Simulation summary

compound, symmetry, case, functional, remark, top zone-centre optical mode [cm⁻¹], experiment
delafossite CuGaO2, R-3m, 10 GPa, PBEsol, without LO-TO splitting, 754, "CuGaO2 (rhombohedral delafossite, R-3m) at ambient pressure: highest zone-centre phonon = 729 cm⁻¹ (Raman spectroscopy)"
tetragonal AlCuNbRh, P4mm, -, PET-OMat-S (machine-learned potential), without LO-TO splitting, 309, -